Simulation summary

GGA-PBE predicts that Ga2Ni3Tb (P6/mmm) has a volume of 15.1 Å³/atom.

GGA-PBEsol predicts that Ga5N4Sb (I-4m2) has a volume of 14.3 Å³/atom.

As measured, Te (P3121) has a volume of 34.00 Å³/atom (diffraction). PET-OMat-S (machine-learned potential) predicts that Te (tellurium) (Pm-3m) has a volume of 32.9 Å³/atom.

PET-MAD-S 1.6 (machine-learned potential) gives Ga3AlN2Sb2 (Cmm2) a volume of 18.4 Å³/atom.